Compound; Space group; Case; Theory; Result; expt.
WSSe; No. 187; -; PBE+D3(BJ); "a 3.213 Å; c 24.92 Å; ρ 8.789 g cm⁻³; mean nearest-neighbour distance 2.462 Å; shortest W–neighbor distance in the first coordination shell 2.413 Å; distance from tungsten to the furthest atom in its first coordination sphere 2.529 Å"; -
Ga₂BAl₃N₆; No. 157; -; PBEsol; "a 5.277 Å; c 4.899 Å; ρ 4.430 g cm⁻³; mean nearest-neighbour distance 1.771 Å; shortest Ga–neighbor distance in the first coordination shell 1.945 Å; distance from gallium to the furthest atom in its first coordination sphere 1.978 Å"; -
Cd2SeTe; R-3m; -; PBEsol; "a 4.090 Å; c 20.45 Å; ρ 7.256 g cm⁻³; mean nearest-neighbour distance 2.878 Å; shortest Te–neighbor distance in the first coordination shell 2.984 Å; distance from tellurium to the furthest atom in its first coordination sphere 2.984 Å"; -
SnBi₂Te₄; No. 119; at 3 GPa; PBE; "a 6.190 Å; c 12.22 Å; ρ 7.426 g cm⁻³; mean nearest-neighbour distance 3.068 Å; shortest Bi–neighbor distance in the first coordination shell 3.072 Å; distance from bismuth to the furthest atom in its first coordination sphere 3.152 Å"; SnBi2Te4 (trigonal, R-3m) at ambient pressure: density 7.49 g/cm³ (calculated from lattice parameters)
geikielite (MgTiO₃); No. 148; -; PBEsol; "a 5.050 Å; c 13.85 Å; ρ 3.913 g cm⁻³; mean nearest-neighbour distance 1.901 Å"; a = 5.05, c = 13.93 Å (E2_2), density 3.85 g/cm³ (hexagonal, 298 K)
Ta3Al5; Pmmm; -; PBE; "a 3.876 Å; cell parameter along the b axis 4.077 Å; c 8.310 Å; ρ 8.569 g cm⁻³; mean nearest-neighbour distance 2.775 Å; shortest Ta–neighbor distance in the first coordination shell 2.738 Å"; -
Cu₂ZnSnSSe₃; No. 8; +1% biaxial strain in the (001) plane; PBEsol; "a 7.958 Å; cell parameter along the b axis 8.011 Å; c 6.803 Å; ρ 5.469 g cm⁻³; mean nearest-neighbour distance 2.352 Å; shortest Sn–neighbor distance in the first coordination shell 2.484 Å"; -
CaNiZn; Imma; at 3 GPa; PBEsol; "a 5.225 Å; cell parameter along the b axis 5.249 Å; c 7.060 Å; ρ 5.631 g cm⁻³; mean nearest-neighbour distance 2.673 Å; average Ca-site bond length (16 nearest neighbors) 3.057 Å"; -
ordered Ge₀.₁₂₅Si₀.₈₇₅; No. 156; -; PBEsol; "a 3.843 Å; c 12.71 Å; ρ 2.751 g cm⁻³; mean nearest-neighbour distance 2.358 Å"; -
Ta2CN; P-6m2; -; PBE; "a 3.004 Å; c 5.763 Å; ρ 14.31 g cm⁻³; mean nearest-neighbour distance 2.249 Å; shortest C–neighbor distance in the first coordination shell 2.242 Å; distance from carbon to the furthest atom in its first coordination sphere 2.242 Å"; -
Ca₂VO₃F; No. 129; -; PBE+U; "a 3.898 Å; c 12.22 Å"; -
Ni₂ZnGe; No. 225; -; PBEsol; "a 5.728 Å; ρ 9.028 g cm⁻³; mean nearest-neighbour distance 2.480 Å"; -
KNa₃NiO₃; No. 9; -; PBE+U; "a 11.72 Å; cell parameter along the b axis 5.898 Å; c 7.998 Å; interaxial angle β in the conventional cell 110.4 °"; -
PdNiSn₂; No. 26; -3% uniaxial strain along [010]; PBEsol; "a 3.859 Å; cell parameter along the b axis 6.033 Å; c 6.033 Å; ρ 9.519 g cm⁻³; mean nearest-neighbour distance 2.581 Å; shortest Sn–neighbor distance in the first coordination shell 2.556 Å"; -
Zr₄CN₃; No. 65; +2% uniaxial strain along [001]; PBE; "a 6.503 Å; cell parameter along the b axis 9.220 Å; c 3.337 Å; ρ 6.954 g cm⁻³; mean nearest-neighbour distance 2.301 Å; shortest Zr–neighbor distance in the first coordination shell 2.290 Å"; -
B₅N₂As₃; No. 44; at 12 GPa; PBE; "a 3.022 Å; cell parameter along the b axis 15.02 Å; c 4.304 Å; ρ 5.218 g cm⁻³; mean nearest-neighbour distance 1.726 Å; shortest B–neighbor distance in the first coordination shell 1.555 Å"; -
Zr₂TaCo₂Si₃; No. 36; -0.8% biaxial strain in the (001) plane; PBEsol; "a 3.703 Å; cell parameter along the b axis 9.791 Å; c 12.71 Å; ρ 8.154 g cm⁻³; mean nearest-neighbour distance 2.399 Å; shortest Zr–neighbor distance in the first coordination shell 2.637 Å"; -
ZrSiO4; I41/amd; -3% uniaxial strain along [110]; PBE; "a 6.637 Å; c 6.055 Å; ρ 4.570 g cm⁻³; mean nearest-neighbour distance 1.721 Å; shortest O–neighbor distance in the first coordination shell 1.638 Å; distance from oxygen to the furthest atom in its first coordination sphere 1.638 Å"; unstrained ZrSiO4 (zircon, I41/amd): a = 6.604, c = 5.979 Å (synthetic), density 4670 kg/m³, or 4.67 g/cm³
ordered TiGa₀.₅Al₀.₅; No. 65; -0.75% uniaxial strain along [010]; PBE; "a 5.644 Å; cell parameter along the b axis 8.001 Å; c 2.830 Å; ρ 5.000 g cm⁻³; mean nearest-neighbour distance 2.822 Å; shortest Al–neighbor distance in the first coordination shell 2.822 Å"; -
Al3NP2; P3m1; -; r2SCAN; "a 3.609 Å; c 8.958 Å; ρ 2.578 g cm⁻³; mean nearest-neighbour distance 2.129 Å"; -
TaNbO₅; No. 26; -; r2SCAN; "a 3.557 Å; cell parameter along the b axis 12.12 Å; c 5.599 Å; ρ 4.868 g cm⁻³; mean nearest-neighbour distance 1.855 Å; shortest O–neighbor distance in the first coordination shell 1.794 Å"; -
ordered Si₀.₂₅Ge₀.₇₅; No. 156; +1.5% biaxial strain in the (0001) plane; LDA; "a 3.980 Å; c 12.80 Å; ρ 4.652 g cm⁻³; mean nearest-neighbour distance 2.412 Å; shortest Ge–neighbor distance in the first coordination shell 2.375 Å; distance from germanium to the furthest atom in its first coordination sphere 2.449 Å"; -
ordered W₀.₇₅Mo₀.₂₅O₃; No. 25; -4.5% biaxial strain in the (001) plane; PBEsol; "a 5.080 Å; cell parameter along the b axis 10.17 Å; c 4.226 Å; ρ 6.388 g cm⁻³; mean nearest-neighbour distance 1.789 Å; shortest Mo–neighbor distance in the first coordination shell 1.699 Å"; -
FeNiCdZn; Pmm2; -2.4% biaxial strain in the (001) plane; PBE; "a 2.688 Å; cell parameter along the b axis 4.268 Å; c 4.926 Å; ρ 8.588 g cm⁻³; mean nearest-neighbour distance 2.596 Å; shortest Ni–neighbor distance in the first coordination shell 2.554 Å"; -
Nb3Mo3Al2; R32; +2% biaxial strain in the (0001) plane; PBEsol; "a 7.264 Å; c 8.525 Å; ρ 7.934 g cm⁻³; mean nearest-neighbour distance 2.598 Å; shortest Mo–neighbor distance in the first coordination shell 2.534 Å; distance from molybdenum to the furthest atom in its first coordination sphere 3.183 Å"; -
In6As3SbP2; P31m; -1% uniaxial strain along [0001]; PBEsol; "a 7.453 Å; c 6.983 Å; ρ 5.425 g cm⁻³; mean nearest-neighbour distance 2.597 Å; shortest As–neighbor distance in the first coordination shell 2.631 Å; distance from arsenic to the furthest atom in its first coordination sphere 2.633 Å"; -
zinc-blende SiGe; F-43m; -; r2SCAN; "a 5.544 Å; ρ 3.926 g cm⁻³; mean nearest-neighbour distance 2.401 Å"; -
Cd₂FeSiO₅; No. 129; -; PBE+U; "a 6.777 Å; c 5.014 Å"; -
RbAu₃Se₂; No. 164; +1.2% biaxial strain in the (0001) plane; PBEsol; "a 6.085 Å; c 5.267 Å; ρ 8.203 g cm⁻³; mean nearest-neighbour distance 2.650 Å; shortest Se–neighbor distance in the first coordination shell 2.454 Å; distance from selenium to the furthest atom in its first coordination sphere 2.454 Å"; unstrained RbAu3Se2 (P-3m1): a = 6.112, c = 5.224 Å (diffraction)
YSc₂GaN₄; No. 139; -; r2SCAN; "a 4.633 Å; c 8.850 Å; ρ 5.326 g cm⁻³; mean nearest-neighbour distance 2.175 Å"; -
TiMo; No. 65; -1.6% uniaxial strain along [010]; PBE; "a 3.193 Å; cell parameter along the b axis 4.592 Å; c 4.333 Å; ρ 7.518 g cm⁻³; mean nearest-neighbour distance 2.691 Å; shortest Mo–neighbor distance in the first coordination shell 2.691 Å"; -
HfSnSi₂O₈; No. 3; -1% biaxial strain in the (010) plane; PBE; "a 5.269 Å; cell parameter along the b axis 5.438 Å; c 5.271 Å; ρ 5.965 g cm⁻³; mean nearest-neighbour distance 1.839 Å; shortest Si–neighbor distance in the first coordination shell 1.792 Å"; -